Simulation summary

Task: estimate the SevenNet-0 (machine-learned potential) result for HfZrTiN3 in #156.
Answer: shear modulus (Hill average) 106.7 GPa, Young's modulus (Hill average) 282.8 GPa, elastic constant C11 410.9 GPa, elastic constant C12 195.3 GPa, elastic constant C13 217.9 GPa and elastic constant C33 347.7 GPa

Q: What does HSE06@PBE give for Y2AlBN4 in #8?
A: The calculated band gap is 2.86 eV.

Q: What does HSE06@PBE give for InGaN2 in #166?
A: The calculated band gap is 1.54 eV.
Experiment gives In0.5Ga0.5N (alloy, wurtzite, P63mc) a band gap of 1.75 eV (film, 295 K, optical absorption).

Q: What does PET-OMat-S (machine-learned potential) give for cristobalite-type boron orthophosphate in #82 (biaxially strained by -1% in the (001) plane)?
A: The energy relative to the unstrained cell is 0.635 meV/atom and the mean in-plane stress, positive in tension is -0.928 GPa.

Q: What does PBE give for SnWO5 in I4mm?
A: The density is 4.747 g/cm³, the mean distance to the nearest neighbour is 1.872 Å, the lattice constant a is 5.341 Å, the lattice constant c is 9.384 Å and the mean distance from the Sn site to its 5 nearest neighbours is 2.006 Å.

Q: What does PBE give for cubic strontium tin oxide in #221 (under uniaxial strain of +2% in the [001] direction, other dimensions fixed) (remark: without LO-TO splitting)?
A: The highest zone-center phonon is 647 cm-1.

Task: estimate the PBE+D3(BJ) result for MoCTe in #36.
Answer: density of states within about 0.2 eV of the Fermi level 0.528 states/eV per atom

Task: estimate the mBJ result for CsCuO in #139.
Answer: electron effective mass 0.43 m_e

Q: What does PBE give for 3C-carborundum (pressure: 4 GPa)?
A: The mean electronic relative permittivity is 6.954, the long-wavelength refractive index (mean over directions) is 2.637 and the birefringence (extraordinary less ordinary index) is 0.000.
As measured, SiC (3C, F-43m) at ambient pressure has an electronic permittivity of 6.52 (index squared extrapolated to zero photon energy, refractive index extrapolation). As measured, SiC (phase not stated) at ambient pressure has a size of the birefringence of 0.043 (visible). As measured, SiC (β (zincblende), F-43m) at ambient pressure has a refractive index of 2.64.

Task: estimate the AM05 result for Mg2TiMnO6 in #123 (remark: not the ground state; doubtful).
Answer: density of states within about 0.2 eV of the Fermi level 0.081 states/eV per atom and spin polarisation near the Fermi level 79.71 %

Task: estimate the PBEsol result for Mg4ZrSnO8 in F-43m.
Answer: volume 11.4 Å³/atom

Task: estimate the PBE result for Hg3ZnCdSeTe4 in Cm (+1.6% biaxial strain in the (010) plane).
Answer: longest distance from Se to its first shell of neighbours 2.764 Å and strain normal to the (010) plane -1.258 %

Task: estimate the PBE result for anatase hafnium(IV) oxide.
Answer: formation energy -3.46 eV/atom
When HfO2 (phase not stated) is measured, the formation enthalpy is -271 kcal/mol (298 K).

Task: estimate the rev-vdW-DF2 result for SnMoTe4 in #164.
Answer: density 7.100 g/cm³, mean distance to the nearest neighbour 2.873 Å, lattice constant a 3.802 Å, lattice constant c 13.54 Å and mean distance from the Te site to its 3 nearest neighbours 2.873 Å

Q: What does PBEsol give for Cd2SSe in #166?
A: The lowest optical phonon at the zone centre (negative if imaginary) is -54.62 cm⁻¹.

Task: estimate the PBEsol result for zinc-blende AlP in F-43m (-3% uniaxial strain along [110]).
Answer: volume 20.1 Å³/atom